triclinic ZrS2I2 (space group P-1), +1% biaxial strain in the (001) plane | HSE06+D3 | calculated direct band gap: 2.221 eV | energy difference ΔE with respect to the unstrained lattice: 1.221 meV atom⁻¹ | half-trace of the in-plane stress tensor (compression negative): 0.616 GPa
monoclinic Cs4Rb4ZnHgBi4 (space group C2/m) | PBEsol+D3 | calculated direct band gap: 0.357 eV
Hf2Ni2AlAs (space group I-42d), +2% uniaxial strain along [001], other dimensions held | evGW@r2SCAN | calculated direct band gap: 1.136 eV
monoclinic CoI3 (space group C2/m) | r2SCAN+rVV10 | calculated direct band gap: 0.991 eV
TlAsH4 (space group C2) | DD-r2SCANH | calculated direct band gap: 2.630 eV
monoclinic Mg4Se2I3Br (space group Cm) | evGW0@r2SCAN | calculated direct band gap: 4.345 eV
cubic tripotassium hexafluoroaluminate (K3AlF6) (space group Fm-3m), started as Immm | PBEsol | calculated direct band gap: 6.441 eV
orthorhombic PbSn2Te3 (space group Immm) | r2SCAN | calculated direct band gap: 0.371 eV
triclinic C4H20B4Cl2N2O6 (space group P-1), at 1 GPa | LDA | calculated direct band gap: 3.795 eV
Zn2SSe (space group Cm), +0.5% uniaxial strain along [100] | r2SCAN | calculated direct band gap: 2.201 eV
C4H8N2O3 (space group P21), at 1 GPa | HSE06+D3 | calculated direct band gap: 6.168 eV | hole effective mass mh* harmonically averaged over directions: 2.024 m0
monoclinic Ag2ZnSiSSe3 (space group Cm), +2.4% biaxial strain in the (001) plane | evGW0@r2SCAN | calculated direct band gap: 1.817 eV
RbLiHfF6 (space group P312), on the lattice of RbLiTiF6 | r2SCAN | calculated direct band gap: 8.460 eV
orthorhombic iron disilicide (FeSi2) (space group Cmce), +3% biaxial strain in the (100) plane | HSE06 | calculated direct band gap: 1.693 eV | hole effective mass mh* harmonically averaged over directions: 0.270 m0 | energy difference ΔE with respect to the unstrained lattice: 31.53 meV atom⁻¹ | half-trace of the in-plane stress tensor (compression negative): 13.22 GPa; vs experimental value: FeSi2 (β, Cmce): smallest direct gap 0.87 eV (single crystal, 300 K, p-type, from fit to temperature dependence, optical absorption); unstrained FeSi2 (Cmce): hole mass 0.9 m_e (multi-band fit to Udono's measured conductivity)
trigonal ZnSnCl6 (space group P312) | HSE06 | calculated direct band gap: 2.582 eV
coesite (silicon(IV) oxide), +0.8% biaxial strain in the (010) plane | r2SCAN | calculated direct band gap: 6.606 eV; vs experimental value: unstrained SiO2 (P42/mnm): optical gap 8.75 eV (single crystal, 290 K, optical absorption threshold)
orthorhombic Zn2HgS2Te (space group Imm2) | HSEsol | calculated direct band gap: 0.987 eV
orthorhombic CsMg3CdP3 (space group Pmm2), on the lattice of CsMg3CdAs3 | HSE06 | calculated direct band gap: 2.082 eV
trigonal Sr3Ga3Ge2TaO14 (space group P321) | DD-RSH-CAM | calculated direct band gap: 7.457 eV
orthorhombic CH2ClI (space group Pna21) | DD-RSH-CAM | calculated direct band gap: 6.420 eV
trigonal Zr5SSe9 (space group P3m1), at 4.5 GPa | HISS | calculated direct band gap: 1.646 eV
orthorhombic Ga5Sb2AsS3 (space group Pmm2) | HSE06 | calculated direct band gap: 0.987 eV
Li4Nb4SO7 (space group Cm), +2.25% biaxial strain in the (001) plane, other dimensions held | r2SCAN | calculated direct band gap: 1.596 eV
rhombohedral uranium difluoride dioxide (UO2F2) (space group R-3m) | HSE06+D3(BJ) | calculated direct band gap: 4.995 eV | hole effective mass mh* harmonically averaged over directions: 4.438 m0